First-principles data

formula & symmetry & case & expt. & theory & remark & result \\
\hline
AlTaNbMo$_{3}$ & Cmm2 & - & - & DFT (LDA) & - & density of states within about 0.2 eV of the Fermi level 0.496 states/eV per atom \\
Si$_{3}$CSn$_{2}$ & P3m1 & under biaxial strain of +4.5% in the (0001) plane, other dimensions fixed & - & rev-vdW-DF2 & - & density of states within about 0.2 eV of the Fermi level 0.094 states/eV per atom; energy relative to the unstrained cell 42.88 meV/atom; mean in-plane stress, positive in tension 6.631 GPa \\
TiNbVN$_{3}$ & Imm2 & +3% axial strain in the [100] direction & - & r2SCAN+rVV10 & - & density of states within about 0.2 eV of the Fermi level 0.386 states/eV per atom; spin polarisation near the Fermi level 12.26 %; largest spin moment on one atom 1.868 μB \\
VNbO$_{4}$ & Cmmm & -3% axial strain in the [100] direction & - & DFT (PBEsol) & - & density of states within about 0.2 eV of the Fermi level 0.680 states/eV per atom; spin polarisation near the Fermi level 86.19 %; largest spin moment on one atom 1.551 μB; energy relative to the unstrained cell 14.28 meV/atom; uniaxial stress, positive in tension -11.97 GPa \\
AuSn3 & Pm-3m & - & - & LDA (VWN) & doubtful & density of states within about 0.2 eV of the Fermi level 0.428 states/eV per atom \\
CuSn$_{2}$ZnO$_{4}$ & P4mm & P = 2 GPa & - & DFT (LDA) & - & density of states within about 0.2 eV of the Fermi level 0.205 states/eV per atom \\
CoAg$_{2}$Cu & Pmm2 & - & - & DFT (r2SCAN) & - & density of states within about 0.2 eV of the Fermi level 0.361 states/eV per atom; mean Fermi velocity 6.127 10⁵ m/s; spin polarisation near the Fermi level -29.27 %; largest spin moment on one atom 2.018 μB \\
TaPbS$_{2}$ & P6$_{3}$/mmc & - & - & r2SCAN+rVV10 & - & density of states within about 0.2 eV of the Fermi level 0.306 states/eV per atom \\
CoPdCu & P$\bar{3}$m1 & - & - & PW91 & - & density of states within about 0.2 eV of the Fermi level 0.925 states/eV per atom; spin polarisation near the Fermi level -61.98 %; largest spin moment on one atom 1.774 μB \\
Ca$_{2}$Pb$_{3}$Sn$_{3}$ & P$\bar{4}$m2 & -0.75% (001) biaxial strain & - & DFT (PBEsol) & doubtful & density of states within about 0.2 eV of the Fermi level 0.431 states/eV per atom \\
AgSbSe$_{2}$ & P4/mmm & - & - & DFT (r2SCAN) & - & density of states within about 0.2 eV of the Fermi level 0.269 states/eV per atom; mean Fermi velocity 4.011 10⁵ m/s \\
PbSnAs$_{2}$ & P$\bar{6}$m2 & - & - & WC & doubtful & density of states within about 0.2 eV of the Fermi level 0.236 states/eV per atom \\
TaWS$_{2}$Se$_{2}$ & P$\bar{6}$m2 & -0.8% axial strain in the [11$\bar{2}$0] direction & - & DFT (LDA) & - & density of states within about 0.2 eV of the Fermi level 0.462 states/eV per atom \\
NbMoN$_{2}$ & P$\bar{3}$m1 & P = 15 GPa & - & DFT (LDA) & - & density of states within about 0.2 eV of the Fermi level 0.333 states/eV per atom \\
MoReSe4 & P-6m2 & - & - & DFT (PBEsol) & - & density of states within about 0.2 eV of the Fermi level 0.595 states/eV per atom \\
In3Ge2 & R-3m & - & - & rVV10 & - & density of states within about 0.2 eV of the Fermi level 0.489 states/eV per atom \\
Pb$_{3}$WS$_{6}$ & Fm$\bar{3}$m & - & - & DFT (r2SCAN) & doubtful & density of states within about 0.2 eV of the Fermi level 0.211 states/eV per atom \\
Mg$_{2}$ZnPd & Fm$\bar{3}$m & - & - & WC & - & density of states within about 0.2 eV of the Fermi level 0.300 states/eV per atom; mean Fermi velocity 11.18 10⁵ m/s \\
Pb$_{2}$FeNbO$_{6}$ & P4/mmm & +2.4% (001) biaxial strain & unstrained PbFe0.5Nb0.5O3 (alloy, rhombohedral perovskite, R3): ordered moment 0.8 μB (polycrystal, for Fe, 77 K, neutron diffraction) & revPBE & not the ground state & density of states within about 0.2 eV of the Fermi level 0.239 states/eV per atom; spin polarisation near the Fermi level -34.76 %; largest spin moment on one atom 3.489 μB \\
Ag$_{2}$Bi$_{2}$S$_{3}$Te$_{3}$ & Cm & - & - & DFT (PBE) & - & density of states within about 0.2 eV of the Fermi level 0.269 states/eV per atom \\
Ta2NbMoC4 & C2/m & - & - & revPBE & - & density of states within about 0.2 eV of the Fermi level 0.314 states/eV per atom \\
La$_{2}$Ir$_{2}$Ga$_{3}$Sb$_{3}$ & Cm & - & - & DFT (PBE) & - & density of states within about 0.2 eV of the Fermi level 0.356 states/eV per atom \\
Y$_{3}$Sc$_{3}$FeSb$_{2}$ & Amm2 & +1% axial strain in the [010] direction & - & BLYP & - & density of states within about 0.2 eV of the Fermi level 1.117 states/eV per atom \\
Co & Fm-3m & - & Co (cubic close-packed (fcc), nanocrystalline, Fm-3m): ordered moment 1.8 μB (film, 21.6 nm, for Co, 300 K, SQUID magnetometry) & WC & - & density of states within about 0.2 eV of the Fermi level 1.191 states/eV per atom; mean Fermi velocity 3.699 10⁵ m/s; spin polarisation near the Fermi level -73.59 %; largest spin moment on one atom 1.708 μB \\